DFT results

| crystal | space group | system | method | remark | result | measured |
|---|---|---|---|---|---|---|
| Co4InBi | P-6m2 | - | PET-OMat-S (machine-learned potential) | - | energy of formation 0.41 eV/atom | - |
| YScTaNbO8 | No. 3 | -2.4% uniaxial strain along [001] | r2SCAN | - | longest distance from O to its first shell of neighbours 2.483 Å; mean transverse strain 0.764 % | - |
| 1T-SnSe2 | No. 164 | - | HSEsol | - | computed band gap 0.91 eV | band gap 1.0 eV |
| ZrTiVN | No. 187 | -3% biaxial strain in the (0001) plane | PBEsol | - | strain normal to the (0001) plane 2.020 % | - |
| PtNiGe2 | No. 11 | -1.5% biaxial strain in the (001) plane | PBEsol | - | density of states within about 0.2 eV of the Fermi level 0.371 states/eV per atom; energy relative to the unstrained cell 5.095 meV/atom; mean in-plane stress, positive in tension -3.571 GPa | - |
| CdZnS2 | P-4m2 | +0.75% biaxial strain in the (001) plane | HSE06@PBE | - | computed band gap 2.52 eV | - |
| Pb2CdI6 | No. 156 | - | GLLB-SC | - | hole mass (harmonic mean over directions) 0.849 m_e | - |
| alpha-Co | No. 194 | -1.2% biaxial strain in the (0001) plane | MEAM (force field) | - | lowest optical phonon at the zone centre (negative if imaginary) 155.1 cm⁻¹ | - |
| ordered MoS1.5Se0.5 | - | free-standing 2D crystal | PBEsol | - | computed smallest direct gap 1.731 eV | - |
| wurtzite AlN | No. 186 | -0.8% uniaxial strain along [11-20] | PBEsol | without LO-TO splitting | top optical phonon 718 cm-1 | AlN (F-43m): highest zone-centre phonon 646 cm⁻¹ (film, infrared spectroscopic ellipsometry) |
| ordered PtPdGe0.5Si1.5 | No. 6 | -1.2% uniaxial strain along [100] | r2SCAN | - | lattice constant a 5.559 Å; lattice constant b 3.602 Å; lattice constant c 6.082 Å; density 10.36 g/cm³; mean distance to the nearest neighbour 2.430 Å; shortest distance from Pt to its first shell of neighbours 2.415 Å | - |
| ZrTiSn2Se8 | - | sheet | HSE06 | - | computed smallest direct gap 1.158 eV | - |
| NbMo2S3Se3 | No. 156 | - | r2SCAN+D3(BJ) | - | volume 19.4 Å³/atom | - |
| HfZr2VO8 | No. 38 | - | r2SCAN | - | computed band gap 0.28 eV | - |
| SrAl2HfO6 | No. 123 | at 3 GPa | r2SCAN | - | mean electron mass 0.61 m_e | - |
| Li2AgHF2 | No. 164 | +3% biaxial strain in the (0001) plane | SCAN | - | computed band gap 0.27 eV | - |